compound & space group & case & theory & calculated min. direct gap [eV] & experimental value \\
\hline
SnC & P6$_{3}$mc & - & HSE06@PBE & 1.601 & - \\
rock-salt RbF & Fm-3m & - & PBE0 & 8.562 & band gap 10.3 eV (NaCl structure) \\
In$_{3}$Al$_{2}$GaN$_{6}$ & P31m & - & HSE06@PBE & 1.862 & - \\
ordered AgCl$_{0.5}$Br$_{0.5}$ & R$\bar{3}$m & - & revPBE & 0.811 & - \\
Ga2AlN3 & P3m1 & +1.5% uniaxial strain along [11-20] & GW (G0W0@PBEsol) & 3.724 & Ga2AlN3 (alloy, P63mc): band gap 4.09 eV (film, photoluminescence peak) \\
B$_{2}$AsSb & P3m1 & -1.6% (0001) biaxial strain & HSE06@PBE & 2.038 & - \\
Cd2STe & P-4m2 & +1% biaxial strain in the (110) plane & HSE06@PBE & 1.075 & - \\
RuIn$_{3}$ & P4$_{2}$/mnm & - & GLLB-SC & 0.848 & - \\